DFT results

[PET-MAD-S 1.6 (machine-learned potential)] YAgZnP2 in P3m1 (remark: without LO-TO splitting): ω_max(Γ) = 306 cm⁻¹
[DFT-PBE] CrGeTe2 in No. 58, (001) in-plane biaxial strain of +1.6%: calculated band-gap energy = 0.00 eV
[PET-OMat-S (machine-learned potential)] Zr2Ti2Hf3Si5 in No. 5 (remark: without LO-TO splitting): ω_max(Γ) = 336 cm⁻¹
[HSEsol] TiGe in No. 216: calculated band-gap energy = 0.63 eV
[PET-OMAD-S+D3(BJ) (machine-learned potential)] CdZn3Se3Te in No. 25, +5.4% shear, axes [010] and [100]: E_strained − E_unstrained = 3.027 meV atom⁻¹, shear stress σ_s = 0.733 GPa
[HSEsol] W2MoSi6 in No. 21, (010) in-plane biaxial strain of -1.2%: calculated band-gap energy = 0.26 eV
[r²SCAN+rVV10] Na2CoSnO4 in No. 12, (001) in-plane biaxial strain of +1%: electron effective mass m* = 0.47 m₀
[rev-vdW-DF2] ordered Ge0.25Sn0.75O in No. 8, under 2 GPa: calculated band-gap energy = 1.23 eV
[DFT (r2SCAN)] Hg3SSeTe in No. 44: E_form = -0.19 eV/atom
[DFT-PBEsol] BAlP2 in No. 115: ρ_calc = 2.636 g/cm3, mean nearest-neighbour distance = 2.111 Å, lattice parameter along the a axis = 3.470 Å, c = 5.217 Å, B-site bond length averaged over the 4 nearest neighbours = 2.043 Å
[GFN1-xTB (tight binding)] ε-cobalt monosilicide: atomic volume = 11.5 Å^3/atom
[DFT (r2SCAN)] ordered Ge0.5Si0.5O2 in No. 3, under uniaxial strain of -1% in the [001] direction: E_strained − E_unstrained = 0.258 meV atom⁻¹, σ (uniaxial, tension positive) = -0.629 GPa
[PBE+U] MgMnTi2O6 in No. 146: lattice parameter along the a axis = 5.147 Å, c = 14.21 Å
[DFT-PBEsol] RuPt2Ni in No. 123, under uniaxial strain of -3.6% in the [110] direction: avg. transverse strain ε_T = 0.969 %
[DFT-PBE] PtSSe, two-dimensional structure (remark: doubtful): VBM depth below vacuum = 6.31 eV
[GFN1-xTB (tight binding)] ordered Sn0.25Si0.25Ge0.5 in No. 25, (010) in-plane biaxial strain of -3%: E_strained − E_unstrained = 12.80 meV atom⁻¹, average in-plane stress (σ_xx + σ_yy)/2 (tensile > 0) = -2.329 GPa
[DFT-PBEsol] ordered TiS1.5Se0.5, two-dimensional structure, lattice fixed to that of Hf2S3Se: EA = 5.72 eV
[PBE0@PBE] SrPbPBr, two-dimensional structure, lattice fixed to that of SrPbPI (remark: doubtful): VBM depth below vacuum = 6.74 eV
[DFT-PBE] cubic perovskite potassium tantalate, under uniaxial strain of -4.5% in the [111] direction (remark: without LO-TO splitting): ω_max(Γ) = 546 cm⁻¹; vs observed: unstrained KTaO3 (Pm-3m): highest zone-centre phonon 543 cm⁻¹ (powder, 300 K, infrared reflectivity)
[GFN1-xTB (tight binding)] ordered MoS1.25Se0.75 in No. 156, (0001) in-plane biaxial strain of -1% (remark: doubtful: it relaxed to a cell whose proportions differ from the given one's by over 8%): atomic volume = 18.4 Å^3/atom
[DFT-PBE] CdSn2MgO4 in No. 44: atomic volume = 18.2 Å^3/atom
[DFT (LDA)] GaAlAsSb in No. 25, (001) in-plane biaxial strain of -1% (remark: doubtful: the gap is so narrow that the bands may be crossed or inverted): calculated min. direct gap = 0.389 eV
[PET-OMAD-S (machine-learned potential)] Ti2NbTa2C5 in No. 44 (remark: without LO-TO splitting): ω_max(Γ) = 658 cm⁻¹
[HSE06@PBE] GeS in Cmcm (remark: doubtful): calculated min. direct gap = 1.457 eV; vs observed: GeS (Pnma): smallest direct gap 1.7 eV (single crystal, 20 K, photoreflectance)
[PBEsol+D3(BJ)] cinnabar (mercury sulfide): electron effective mass m* = 0.33 m₀; vs observed: HgS (β, F-43m): electron mass 0.028 m_e
[DFT-PBEsol] Co2Si (dicobalt silicide) in No. 58, lattice fixed to that of Pd2Si: mean nearest-neighbour distance = 2.367 Å, Co-site bond length averaged over the 10 nearest neighbours = 2.669 Å
[SCAN] Co2AgAl in P-6m2: DOS within ~0.2 eV of E_F = 0.516 states/eV per atom, Fermi-surface average of v_F = 3.956 10⁵ m/s, electron spin polarization in an energy window around E_F = -30.27 %, max. atomic spin moment m_s = 1.600 μ_B
[PET-OMat-S (machine-learned potential)] LiAlS2 (lithium aluminum disulfide) in No. 160: G_VRH = 19.56 GPa, isotropic Young's modulus in the Voigt–Reuss–Hill (VRH) scheme = 50.13 GPa, stiffness matrix element C11 = 88.48 GPa, stiffness matrix element C12 = 34.41 GPa, stiffness matrix element C13 = 16.42 GPa, stiffness matrix element C33 = 51.53 GPa
[DFT-PBEsol] Sr2HfZrN4 in C2/m, +4.5% uniaxial strain along [100], other dimensions held: E_strained − E_unstrained = 29.18 meV atom⁻¹, σ (uniaxial, tension positive) = 14.44 GPa
[DFT-PBEsol] Se in Pm-3m: atomic volume = 21.5 Å^3/atom; vs observed: Se (P21/c): volume 30.13 Å³/atom (diffraction)
[Stillinger-Weber (force field)] ordered HgSe0.25Te0.75 in No. 160, -4.5% (0001) biaxial strain, out-of-plane dimension fixed: E_strained − E_unstrained = 42.83 meV atom⁻¹, average in-plane stress (σ_xx + σ_yy)/2 (tensile > 0) = -4.910 GPa
[DFT (r2SCAN)] hexagonal close-packed lead: calculated band-gap energy = 0.00 eV; vs observed: Pb (phase not stated): band gap 0 eV (a metal, no gap)